Computed values

crystal & space group & system & method & remark & result & measured \\
\hline
triclinic C$_{2}$H$_{6}$N$_{10}$O$_{2}$ & P$\bar{1}$ & - & GLLB-SC & doubtful & hole effective mass (harmonic mean over directions) 4.674 m_e & - \\
orthorhombic YCrO$_{3}$ & - & [100] axis strained uniaxially by +1.6% & r2SCAN meta-GGA & not the ground state & hole effective mass (harmonic mean over directions) 2.695 m_e; maximum local spin moment 2.827 Bohr magnetons; energy difference ΔE with respect to the unstrained lattice 2.044 meV atom⁻¹; σ$_{uniaxial}$ (tensile > 0) 3.932 GPa & unstrained YCrO3 (orthorhombic perovskite, Pnma): ordered moment = 2.45 μB (for Cr, 12 K, neutron powder diffraction) \\
hexagonal GaPO$_{4}$ & P6$_{2}$22 & - & TASK & doubtful & hole effective mass (harmonic mean over directions) 3.522 m_e & - \\
monoclinic Na$_{2}$ScFeO$_{4}$ & P2/m & - & r2SCAN meta-GGA & doubtful & hole effective mass (harmonic mean over directions) 1.472 m_e & - \\
trigonal K$_{2}$Ta$_{2}$Se$_{3}$S & P3m1 & - & MS-B86bl & - & hole effective mass (harmonic mean over directions) 0.579 m_e & - \\
BaAgPSe4 & I-4 & on the lattice of BaAgPS4 & BLYP & doubtful & hole effective mass (harmonic mean over directions) 7.008 m_e & - \\
monoclinic ZnHgSe$_{2}$ & P2$_{1}$/m & - & rev-vdW-DF2 & - & hole effective mass (harmonic mean over directions) 0.124 m_e; arithmetic mean of the Voigt and Reuss shear moduli 9.09 GPa; VRH Young's modulus 23.24 GPa; ν$_{H}$ 0.279 & - \\
rhombohedral As$_{2}$S$_{2}$Se & R3m & +1% biaxial (0001) strain at constant perpendicular cell length & LAK & - & hole effective mass (harmonic mean over directions) 0.509 m_e & - \\
triclinic C$_{16}$H$_{24}$B$_{2}$P$_{2}$ & P$\bar{1}$ & at p = 0.5 GPa & r2SCAN+D3(BJ) & - & hole effective mass (harmonic mean over directions) 1.889 m_e & - \\
rhombohedral Ba$_{2}$TlNbO$_{6}$ & R$\bar{3}$ & +1.6% [0001] uniaxial strain, lateral dimensions fixed & mBJ & doubtful & hole effective mass (harmonic mean over directions) 0.771 m_e & - \\
triclinic C$_{46}$H$_{26}$Br$_{6}$N$_{8}$O$_{12}$ & P$\bar{1}$ & at p = 1 GPa & rVV10 & doubtful & hole effective mass (harmonic mean over directions) 4.547 m_e & - \\
tetragonal LaYO$_{2}$Te & I4mm & -2.4% biaxial (001) strain at constant perpendicular cell length & DFT (PBEsol) & - & hole effective mass (harmonic mean over directions) 0.426 m_e; energy difference ΔE with respect to the unstrained lattice 16.52 meV atom⁻¹; mean biaxial stress (tension positive) -5.788 GPa & - \\
MgCN2 & R-3m & -1.5% biaxial strain in the (11-20) plane & DFT (PBEsol) & - & hole effective mass (harmonic mean over directions) 1.159 m_e; energy difference ΔE with respect to the unstrained lattice 4.713 meV atom⁻¹; mean biaxial stress (tension positive) -4.520 GPa & - \\
cubic KBaAs & F$\bar{4}$3m & - & SOGGA & doubtful & hole effective mass (harmonic mean over directions) 1.129 m_e & - \\
monoclinic C$_{4}$H$_{3}$N$_{3}$ & Pc & +4.5% [001] uniaxial strain, lateral dimensions fixed & r2SCAN+D3(BJ) & doubtful & hole effective mass (harmonic mean over directions) 5.525 m_e & - \\
C10H14MgN4O8 & P-1 & at 3 GPa & r2SCAN+D3(BJ) & doubtful & hole effective mass (harmonic mean over directions) 3.720 m_e & - \\
CaSO4 & I41/a & - & DFT (PBEsol) & doubtful & hole effective mass (harmonic mean over directions) 4.919 m_e & - \\
rhombohedral PbIn$_{2}$SnO$_{6}$ & R$\bar{3}$ & - & HSE06 hybrid DFT & doubtful & hole effective mass (harmonic mean over directions) 1.476 m_e & - \\
monoclinic BaPd$_{2}$S$_{4}$ & P2$_{1}$/m & under biaxial strain of -1.6% in the (001) plane & DFT (PBEsol) & - & hole effective mass (harmonic mean over directions) 1.300 m_e; energy difference ΔE with respect to the unstrained lattice 2.664 meV atom⁻¹; mean biaxial stress (tension positive) -1.186 GPa & - \\
orthorhombic ScGa$_{2}$YN$_{4}$ & Pmm2 & - & DFT (PBEsol) & - & hole effective mass (harmonic mean over directions) 2.062 m_e; arithmetic mean of the Voigt and Reuss shear moduli 41.80 GPa; VRH Young's modulus 114.6 GPa; median ħω of optical transitions 5.431 eV; ν$_{H}$ 0.371 & - \\
tetragonal Ca$_{4}$SnTe$_{5}$ & I4/mmm & at p = 3 GPa & r2SCAN meta-GGA & - & hole effective mass (harmonic mean over directions) 0.084 m_e & - \\
Cs2S4U & I4/mmm & - & r2SCAN+D4 & - & hole effective mass (harmonic mean over directions) 0.891 m_e & - \\
C8H2Cl4O4 & C2/m & at 3 GPa & rVV10 & doubtful & hole effective mass (harmonic mean over directions) 3.127 m_e & - \\
monoclinic RhTeCl & C2/m & - & r2SCAN+rVV10 & - & hole effective mass (harmonic mean over directions) 1.225 m_e & - \\
tetragonal GeS$_{2}$ & P4$_{1}$2$_{1}$2 & - & r2SCAN-L & - & hole effective mass (harmonic mean over directions) 0.912 m_e & - \\
CaBeNH & P3m1 & - & PBEsol+D3(BJ) & - & hole effective mass (harmonic mean over directions) 0.374 m_e & - \\
tetragonal Ba$_{2}$AgSbO$_{6}$ & I4/m & [001] axis strained uniaxially by -1.2% & r2SCAN meta-GGA & doubtful: two programs disagree under PBEsol & hole effective mass (harmonic mean over directions) 1.803 m_e & - \\
tetragonal CuGaBr$_{4}$ & I$\bar{4}$ & - & r2SCAN-L & doubtful: it relaxed to a cell whose proportions differ from the given one's by over 8% & hole effective mass (harmonic mean over directions) 2.668 m_e & - \\
orthorhombic Na$_{2}$GeSSe$_{2}$ & Cmc2$_{1}$ & - & r2SCAN+rVV10 & - & hole effective mass (harmonic mean over directions) 1.128 m_e & - \\
orthorhombic BaSeBr & Immm & - & r2SCAN meta-GGA & - & hole effective mass (harmonic mean over directions) 1.984 m_e & - \\
rhombohedral B$_{5}$AlN$_{4}$P$_{2}$ & R3 & under biaxial strain of +0.5% in the (0001) plane & DFT-LDA & - & hole effective mass (harmonic mean over directions) 0.895 m_e & - \\
tetragonal Ga$_{2}$S$_{2}$Te & I4$_{1}$md & +1% [100] uniaxial strain, lateral dimensions fixed & HSE06 hybrid DFT & doubtful & hole effective mass (harmonic mean over directions) 1.711 m_e & - \\